## 2H-WSSe, sheet, 1 monolayer
PBE+D3(BJ) results
theoretical direct gap Eg,dir: 1.814 eV
measured: WSSe (alloy, P63/mmc): optical gap 1.77 eV (1 layer, micro-photoluminescence peak)

## Li2ClBr [P3m1], (11-20) surface, 4.0 Å film
GGA-PBEsol results
IP: 7.5 eV

## BaNi2P2 [I4/mmm], (100) surface, 7.9 Å thick layer
LDA results
D(E) averaged from about 0.2 eV below to about 0.2 eV above EF: 0.840 states/eV per atom

## cubic spinel CdIn2O4
LDA results
volume: 14 Å³/atom
measured: volume 13.75 Å³/atom (diffraction)

## PbBr2 [R-3m], sheet, 2-layer slab
LDA results
IP: 7.2 eV

## GeS2 [P42/nmc], sheet, 1 monolayer
HSE06@PBE results
electron affinity χ: 3.8 eV

## L11 NiCu [R-3m]
GGA-PBE results
remark: doubtful
D(E) averaged from about 0.2 eV below to about 0.2 eV above EF: 0.833 states/eV per atom
spin polarization near the Fermi level: -17.83 %

## Cu2Ni3Sn2 [C2/m], (001) surface, 4.8 Å thick layer
GGA-PBE results
D(E) averaged from about 0.2 eV below to about 0.2 eV above EF: 0.792 states/eV per atom

## K2H6SnO6 [R-3]
PBE0@PBE results
theoretical band gap Eg: 6.2 eV

## ordered Hf0.5Zr0.5O2 [I41/a]
MACE-MPA-0 (machine-learned potential) results
volume: 12 Å³/atom

## ordered Zr0.5Ti0.5Si [Pm]
GGA-PBEsol results
remark: doubtful: the average over energy may be far from the value at the Fermi level itself, and can even change the other way
D(E) averaged from about 0.4 eV below to about 0.4 eV above EF: 0.367 states/eV per atom

## ordered Zn0.5Cd0.5O [P4/mmm], (110) surface, 4.5 Å thick layer
LDA+U results
theoretical band gap Eg: 0.0 eV

## corundum-type Rh2O3, neutral Rh vacancy defect, rhodium-rich, 40 atoms/cell
r²SCAN results
formation energy: 1.9 eV

## Fe8CN [Fm-3m]
MACE-MPA-0 (machine-learned potential) results
bulk modulus B: 225 GPa

## zinc blende CdSe [F-43m], (110) surface, 6.6 Å thick layer
GGA-PBE results
IP: 5.6 eV
measured: CdSe (phase not stated): ionisation energy 6.62 eV (single crystal, (110) face, 1x1 surface)

## W [Im-3m], (111) surface, 21.1 Å thick layer
RPBE results
electronic density of states at the Fermi level N(EF): 0.385 states/eV per atom

## WSiC2 [P3m1], neutral C-on-Si antisite (site 1 of 2), 32-atom cell
LDA results
D(E) averaged from about 0.4 eV below to about 0.4 eV above EF: 0.304 states/eV per atom

## AlB2-type TaB2, neutral H interstitial, tantalum-rich, 24 atoms/cell
r²SCAN results
formation energy: 2.7 eV

## YCI, sheet
revPBE results
D(E) averaged from about 0.4 eV below to about 0.4 eV above EF: 0.237 states/eV per atom

## ThPd [Pnma], Pd-site Au, 1 out of 16
GGA-PBEsol results
substitution energy: 0.2 eV

## CuAg3O2 [R-3m]
r²SCAN results
enthalpy of formation: -0.3 eV per atom

## zinc-blende SiGe [F-43m], (110) surface, 9.8 Å film, hydrogen-capped
HSE06@PBE results
theoretical band gap Eg: 1.7 eV
measured: Si0.5Ge0.5 (alloy, amorphous): optical gap 1.45 eV (film, hydrogenated a-Si,Ge:H, about 50 at.% Ge, glow discharge, Tauc plot)

## zinc blende Si0.5Sn0.5
GGA-PBE results
remark: doubtful: it includes the strain energy of another functional's geometry
enthalpy of formation: 0.2 eV per atom

## AuSn4 [C2/c], neutral H interstitial, 30-atom supercell, referenced to the pure elements
PET-OMAD-S (machine-learned potential) results
formation energy: 0.7 eV

## Al3N2As [P3m1], (11-20) surface, 4.9 Å thick layer
GGA-PBEsol results
electron affinity χ: 4.3 eV

## eta-TiNi3, (0001) surface, 18.5 Å thick layer
GGA-PBEsol results
work function: 5.1 eV

## hcp Re [P63/mmc]
LDA results
remark: doubtful
average band velocity magnitude at EF: 5.238 10⁵ m/s

## ordered Ge0.5Si0.5O2 [Pmn21], (100) surface, 4.1 Å thick layer
LDA results
avg. NN distance rNN: 1.678 Å
geometric slab thickness excluding atomic radii: 4.700 Å
shortest interatomic distance: 1.520 Å

## Ca2Cu6P5 [Fmmm], Ca-site Hf, 1 out of 4
GGA-PBEsol results
remark: doubtful: it relaxed to a cell whose proportions differ from the given one's by over 8%
substitution energy: 2.0 eV

## Ti6CN5 [C2/m], (010) surface, 9.0 Å thick layer
GGA-PBE results
avg. NN distance rNN: 2.058 Å
geometric slab thickness excluding atomic radii: 7.466 Å
shortest interatomic distance: 1.998 Å

## zinc blende GaP [F-43m], (110) surface, 7.7 Å thick layer
PBE+D4 results
remark: doubtful: it includes the strain energy of another functional's geometry
E_surf: 1.1 J m-2
measured: surface energy 1.9 J/m² (zinc-blende, (110) face)

## GaTeCl [Pnnm], sheet, 3 layers
PBE+D3(BJ) results
harmonic average of the effective mass of holes over crystal directions: 0.311 m_e